In the lab, SrPb (Cmcm) shows a = 5.018, b = 12.23, c = 4.648 Å (on the paper's own axes). Calculations on SrPb (space group Cmcm) (uniaxially strained by -1% along [100]) with GGA-PBEsol yield a lattice constant a of 4.988 Å, a lattice constant b of 12.21 Å, a lattice constant c of 4.627 Å, a density of 6.948 g/cm³, a mean distance to the nearest neighbour of 3.267 Å and a shortest distance from Sr to its first shell of neighbours of 3.438 Å.
With GGA-PBEsol, we obtain for Ga2Al5As7 (space group C2) a lattice constant a of 12.72 Å, a lattice constant b of 5.686 Å, a lattice constant c of 8.992 Å, a density of 4.122 g/cm³, a mean distance to the nearest neighbour of 2.461 Å and a β of the conventional cell of 98.13 °.